DFT results

| compound | space group | theory | result | experimental value |
|---|---|---|---|---|
| CuAu2TeS3I | No. 8 | GGA-PBE | Voigt–Reuss–Hill shear modulus 6.89 GPa; modulus of elasticity (Hill average) 18.31 GPa | - |
| Co6PtNi | P4/mmm | EAM (force field) | Voigt–Reuss–Hill shear modulus 59.34 GPa; modulus of elasticity (Hill average) 160.5 GPa; elastic stiffness c11 221.7 GPa; elastic stiffness c12 161.0 GPa; elastic stiffness c13 161.6 GPa; elastic stiffness c33 217.1 GPa | - |
| HfZr3Si8 | Amm2 | PET-OMAD-S (machine-learned potential) | Voigt–Reuss–Hill shear modulus 93.25 GPa; modulus of elasticity (Hill average) 224.9 GPa; isotropic Poisson ratio (VRH) 0.206; polycrystalline P-wave velocity 6.601 km/s; v_t (polycrystal) 4.016 km/s; Debye characteristic temperature from elastic data 522.0 K | - |
| CoPtPdAg | Pmmm | EAM (force field) | Voigt–Reuss–Hill shear modulus 66.23 GPa; modulus of elasticity (Hill average) 179.5 GPa; isotropic Poisson ratio (VRH) 0.355; polycrystalline P-wave velocity 4.638 km/s; v_t (polycrystal) 2.200 km/s; Debye characteristic temperature from elastic data 304.2 K | - |
| titanium nitride TiN | - | MACE-MPA-0 (machine-learned potential) | Voigt–Reuss–Hill shear modulus 163.9 GPa; modulus of elasticity (Hill average) 401.4 GPa; elastic stiffness c11 542.7 GPa; elastic stiffness c12 92.23 GPa; elastic stiffness c44 132.3 GPa; isotropic Poisson ratio (VRH) 0.224 | shear modulus 210 GPa (polycrystal, 298 K), Young's modulus 350 GPa, C11 625 GPa (cubic), C12 165 GPa (cubic), C44 163 GPa (cubic), Poisson's ratio 0.23 (298 K) |
| Al2NP | No. 160 | r2SCAN+D3(BJ)-ATM | Voigt–Reuss–Hill shear modulus 67.30 GPa; modulus of elasticity (Hill average) 171.1 GPa; elastic stiffness c11 217.8 GPa; elastic stiffness c12 69.12 GPa; elastic stiffness c13 62.96 GPa; elastic stiffness c33 305.3 GPa | - |
| Na5YSe2S2 | No. 4 | PET-OMat-S (machine-learned potential) | Voigt–Reuss–Hill shear modulus 8.87 GPa; modulus of elasticity (Hill average) 23.41 GPa | - |
| Zn6SSe5 | Cm | PET-OMAD-S (machine-learned potential) | Voigt–Reuss–Hill shear modulus 28.85 GPa; modulus of elasticity (Hill average) 75.35 GPa; isotropic Poisson ratio (VRH) 0.306; polycrystalline P-wave velocity 4.456 km/s; v_t (polycrystal) 2.357 km/s; Debye characteristic temperature from elastic data 280.7 K | - |
| gallium arsenide GaAs | - | GFN1-xTB (tight binding) | Voigt–Reuss–Hill shear modulus 29.88 GPa; modulus of elasticity (Hill average) 76.03 GPa; elastic stiffness c11 83.83 GPa; elastic stiffness c12 41.56 GPa; elastic stiffness c44 37.68 GPa | shear modulus 46.6 GPa, Young's modulus 120 GPa (zincblende), C11 118.8 GPa (single crystal, 300 K), C12 53.8 GPa (cubic, single crystal), C44 59.5 GPa (zinc blende, single crystal, 300 K) |
| ordered Sn0.0625Ge0.0625Si0.875 | No. 115 | PET-OMat-S (machine-learned potential) | Voigt–Reuss–Hill shear modulus 55.14 GPa; modulus of elasticity (Hill average) 134.6 GPa; elastic stiffness c11 160.4 GPa; elastic stiffness c12 26.92 GPa; elastic stiffness c13 52.65 GPa; elastic stiffness c33 135.3 GPa | - |
| Co2Ni3Cu3 intermetallic | No. 99 | SevenNet-0 (machine-learned potential) | Voigt–Reuss–Hill shear modulus 49.93 GPa; modulus of elasticity (Hill average) 137.0 GPa; elastic stiffness c11 273.2 GPa; elastic stiffness c12 120.3 GPa; elastic stiffness c13 155.2 GPa; elastic stiffness c33 199.0 GPa | - |
| HfSnGe2O8 | No. 82 | MACE-MPA-0 (machine-learned potential) | Voigt–Reuss–Hill shear modulus 71.77 GPa; modulus of elasticity (Hill average) 192.0 GPa; elastic stiffness c11 388.8 GPa; elastic stiffness c12 162.9 GPa; elastic stiffness c13 122.1 GPa; elastic stiffness c33 244.4 GPa | - |
| HgCd2STe2 | P3m1 | r²SCAN | Voigt–Reuss–Hill shear modulus 14.37 GPa; modulus of elasticity (Hill average) 38.94 GPa; elastic stiffness c11 67.99 GPa; elastic stiffness c12 34.69 GPa; elastic stiffness c13 31.00 GPa; elastic stiffness c33 74.58 GPa | - |
| HfRu2IrO8 | C2/m | PET-OMat-S (machine-learned potential) | Voigt–Reuss–Hill shear modulus 89.60 GPa; modulus of elasticity (Hill average) 238.0 GPa | - |
| Mn2Pt3Ni3 intermetallic | No. 99 | MACE-MPA-0 (machine-learned potential) | Voigt–Reuss–Hill shear modulus 95.33 GPa; modulus of elasticity (Hill average) 248.2 GPa; elastic stiffness c11 301.3 GPa; elastic stiffness c12 163.6 GPa; elastic stiffness c13 166.7 GPa; elastic stiffness c33 283.9 GPa | - |
| AuCuSn2 | R-3 | PET-MAD-S 1.6 (machine-learned potential) | Voigt–Reuss–Hill shear modulus 24.02 GPa; modulus of elasticity (Hill average) 65.66 GPa; elastic stiffness c11 107.3 GPa; elastic stiffness c12 77.40 GPa; elastic stiffness c13 55.69 GPa; elastic stiffness c33 149.6 GPa | - |
| Zr6CP5 | No. 12 | SevenNet-l3i5 (machine-learned potential) | Voigt–Reuss–Hill shear modulus 55.26 GPa; modulus of elasticity (Hill average) 145.8 GPa | - |
| Ga3Al3P5Sb | No. 156 | PET-OMat-S (machine-learned potential) | Voigt–Reuss–Hill shear modulus 40.07 GPa; modulus of elasticity (Hill average) 100.8 GPa; elastic stiffness c11 122.6 GPa; elastic stiffness c12 46.28 GPa; elastic stiffness c13 33.74 GPa; elastic stiffness c33 153.7 GPa | - |
| rock-salt LaP | No. 225 | GGA-PBE | Voigt–Reuss–Hill shear modulus 45.08 GPa; modulus of elasticity (Hill average) 111.6 GPa; elastic stiffness c11 160.1 GPa; elastic stiffness c12 26.47 GPa; elastic stiffness c44 34.47 GPa | - |
| scandium bismuth aluminum oxide ScBi2AlO6 | No. 146 | SevenNet-l3i5 (machine-learned potential) | Voigt–Reuss–Hill shear modulus 55.22 GPa; modulus of elasticity (Hill average) 141.5 GPa; elastic stiffness c11 220.6 GPa; elastic stiffness c12 106.8 GPa; elastic stiffness c13 47.88 GPa; elastic stiffness c33 156.8 GPa | - |
| SrSi2 | P4132 | GGA-PBEsol | Voigt–Reuss–Hill shear modulus 30.31 GPa; modulus of elasticity (Hill average) 78.28 GPa; elastic stiffness c11 83.56 GPa; elastic stiffness c12 51.97 GPa; elastic stiffness c44 46.81 GPa; isotropic Poisson ratio (VRH) 0.291 | - |
| manganese aluminum lead silicide Mn2Al2PbSi | No. 99 | MACE-MPA-0 (machine-learned potential) | Voigt–Reuss–Hill shear modulus 43.69 GPa; modulus of elasticity (Hill average) 110.9 GPa; elastic stiffness c11 142.4 GPa; elastic stiffness c12 27.43 GPa; elastic stiffness c13 53.03 GPa; elastic stiffness c33 180.2 GPa | - |
| ThFe2 intermetallic | No. 227 | PET-OMat-S (machine-learned potential) | Voigt–Reuss–Hill shear modulus 13.08 GPa; modulus of elasticity (Hill average) 36.91 GPa; elastic stiffness c11 81.95 GPa; elastic stiffness c12 62.64 GPa; elastic stiffness c44 16.03 GPa; isotropic Poisson ratio (VRH) 0.411 | - |
| CdTiO2S | No. 123 | SevenNet-0 (machine-learned potential) | Voigt–Reuss–Hill shear modulus 73.97 GPa; modulus of elasticity (Hill average) 189.9 GPa; elastic stiffness c11 394.4 GPa; elastic stiffness c12 110.3 GPa; elastic stiffness c13 53.03 GPa; elastic stiffness c33 192.5 GPa | - |